Formula & Symmetry & Case & Functional & Remark & Result & experiment \\
\hline
TiSn2S3Se3 & - & sheet, -1% uniaxial strain along a shortest lattice vector & SCAN & doubtful & electron affinity 6.05 eV & - \\
trigonal LiCaAlF₆ & No. 163 & - & PBE & - & cell parameter a 5.072 Å; unit-cell parameter c 9.759 Å; density 2.871 g/cc; mean nearest-neighbour distance 1.907 Å; distance from fluorine to the closest atom in its first coordination shell 1.832 Å; largest F–ligand distance in the first coordination shell 2.034 Å & a = 5.007, c = 9.642 Å (diffraction), density = 2.99 g/cm³ (trigonal, 300 K) \\
HfZrVRe3 & P63mc & +3% biaxial strain in the (0001) plane & PBE & - & density of electronic states g(E) within roughly 0.4 eV on either side of the Fermi level 0.784 states/eV per atom; strain energy per atom 35.67 meV atom⁻¹; mean in-plane stress σ_∥ (positive = tensile) 10.73 GPa & - \\
cubic Sr₂HfGeO₆ & No. 225 & - & LDA & - & lowest optical phonon frequency at Γ (imaginary shown as negative) -116.0 cm-1 & - \\
trigonal In₂CO & No. 156 & - & LDA & - & total DOS at the Fermi energy 0.188 states/eV per atom; average v_F 4.686 10⁵ m/s & - \\
CuMnP & P-62m & - & MACE-MPA-0 (machine-learned potential) & doubtful: it relaxed to a cell whose proportions differ from the given one's by over 8% & elastic modulus C44 42.88 GPa & - \\
PbSi3Ge4 & P-4m2 & - & GFN1-xTB (tight binding) & - & bulk modulus B 67 GPa & - \\
rhombohedral YGaAl₂O₆ & No. 155 & +2% biaxial strain in the (0001) plane & PBE & - & calculated electronic band gap 2.37 eV & - \\
cubic double perovskite Sr₂AlSbO₆ & - & +2.25% uniaxial strain along [110] & HSE06@PBE & - & calculated electronic band gap 3.46 eV & - \\
orthorhombic SrSnO₃ & No. 74 & +1.6% uniaxial strain along [100] & PET-OMat-S (machine-learned potential) & - & V/N 13.9 Å^3/atom & unstrained SrSnO3 (Pnma): volume = 13.07 Å³/atom (diffraction) \\
hexagonal NbSnS₄ & No. 187 & - & rVV10 & - & lowest optical phonon frequency at Γ (imaginary shown as negative) -58.78 cm-1 & - \\
BC8 Si & - & +2% biaxial strain in the (001) plane & RPBE & - & strain energy per atom 8.632 meV atom⁻¹; mean in-plane stress σ_∥ (positive = tensile) 3.546 GPa & - \\